[DFT (LDA)] zincblende zinc telluride, [001]–[110] shear strain: +4.5% (remark: doubtful): static relative permittivity = 11.4; vs experiment: unstrained ZnTe (zincblende, F-43m): static permittivity 10.4
[hybrid DFT (HSE06)] rhombohedral Bi2 Ca1 O6 Sn1 in R3, +0.5% uniaxial deformation along [11-20]: calculated band gap = 4.33 eV
[DFT (LDA)] tetragonal Au2 Cd3 Ir1 in P4/mmm, constrained to the Mg3IrAu2 lattice: DOS within ~0.2 eV of EF = 0.269 states/eV per atom
[TM] tetragonal Al4 Ga1 Ni1 in P4/mmm: ΔEf = -0.19 eV per atom
[DFT (PBEsol)] cubic LiZnP (lithium zinc phosphide) in F-43m: volume per atom = 15.1 Å³/atom; vs experiment: volume 16.08 Å³/atom (diffraction)
[PBEsol+SOC] orthorhombic As1 Bi1 Fe4 in Imma: calculated band gap = 0.00 eV
[rVV10] trigonal Cd1 P1 Sb1 in P3m1: crystal density = 5.904 g/cm³, average nearest-neighbor distance ⟨dNN⟩ = 2.786 Å, lattice constant a = 3.945 Å, c lattice constant = 5.533 Å, average distance from the Cd site to its 12 nearest neighbors = 3.494 Å
[hybrid DFT (HSE06)] tetragonal ZrO2 (zirconia) in P42/nmc: calculated band gap = 5.73 eV; vs experiment: band gap 5.8 eV (tetragonal)
[SG4] half-Heusler ZrNiGe in F-43m, -1.5% biaxial strain in the (001) plane: E(ε) − E(0) = 7.348 meV/atom, average in-plane stress (tensile positive) = -4.753 GPa
[hybrid DFT (HSE06)] La2CuSbS5 in Ima2: calculated minimum direct energy gap = 2.596 eV; vs experiment: band gap 2.06 eV
[hybrid DFT (HSE06)] ScTiIn in Cmcm: volume per atom = 21.0 Å³/atom
[PET-MAD-S 1.6+D3(BJ) (machine-learned potential)] PS in C2/c (remark: doubtful: it relaxed to a cell whose proportions differ from the given one's by over 8%): frequency of the lowest Γ-point optical mode (negative values denote imaginary frequencies) = 25.20 cm^-1
[DFT (PBEsol)] tetragonal H4 Pd1 Rb2 in P42/mnm: one-third of the trace of the high-frequency dielectric tensor = 2.914, n∞ (orientational average) = 1.707, linear birefringence (e-ray index minus o-ray index) = 0.029
[rVV10] Cu2VTe2S2 in Cmm2: bulk modulus = 27 GPa
[rVV10] trigonal Re2 S2 Se1 Te1 in P3m1: volume per atom = 20.2 Å³/atom
[BEEF-vdW] tetragonal In1 Zn5 in P4/mmm: volume per atom = 18.0 Å³/atom
[DFT (r2SCAN)] rhombohedral Cd4 Mg1 S1 Te4 in R3m: volume per atom = 32.9 Å³/atom
[SevenNet-l3i5 (machine-learned potential)] tetragonal Fe1 Ir2 Rh1 in I-4m2, pressurized to 4 GPa: frequency of the lowest Γ-point optical mode (negative values denote imaginary frequencies) = 91.89 cm^-1
[optB88-vdW] Cd3Mg2Te5 in R3m (remark: doubtful: it includes the strain energy of another functional's geometry): ΔEf = -0.62 eV per atom
[hybrid DFT (HSE06)] Rb2HfCl4Br2 in I4/m: volume per atom = 33.5 Å³/atom
[DFT (PBEsol)] Sc2HfInC in P4/mmm, +1% uniaxial strain along [110] (remark: without LO-TO splitting): highest Γ-point phonon frequency = 556 cm^-1
[DFT (PBEsol)] orthorhombic Al1 Nb1 Ru3 Ti1 in Amm2: bulk modulus = 240 GPa
[DFT (r2SCAN)] RbBa2AgBr6 in R3: static relative permittivity = 6.8
[GFN1-xTB (tight binding)] orthorhombic C1 Si3 in Pmn21: volume per atom = 15.9 Å³/atom
[DFT (PBEsol)] rhombohedral Ag1 Ba2 Br6 Na1 in R3: volume per atom = 33.5 Å³/atom
[HSE12s] V5Fe in P4/mmm: DOS within ~0.2 eV of EF = 0.813 states/eV per atom
[GAM] tetragonal Br1 Cs1 K2 O1 in P4/mmm: frequency of the lowest Γ-point optical mode (negative values denote imaginary frequencies) = -35.13 cm^-1
[DFT (PBEsol)] trigonal C5 Nb1 Si4 in P3m1: DOS within ~0.2 eV of EF = 0.342 states/eV per atom
[SG4] cubic ordered NaBr0.75I0.25 in Pm-3m: volume per atom = 28.3 Å³/atom
[DFT (PBEsol)] orthorhombic C1 Si2 Sn1 in Fmm2, +3% isotropic strain within the (010) plane: volume per atom = 19.3 Å³/atom
[DFT (r2SCAN)] monoclinic Cs2 F2 H4 K3 Na1 in C2, +0.5% isotropic strain within the (001) plane (remark: without LO-TO splitting): highest Γ-point phonon frequency = 891 cm^-1
[DFT (PBEsol)] L12 Ni3Sn in Pm-3m, +1.6% uniaxial strain along [001], other dimensions held (remark: without LO-TO splitting): highest Γ-point phonon frequency = 255 cm^-1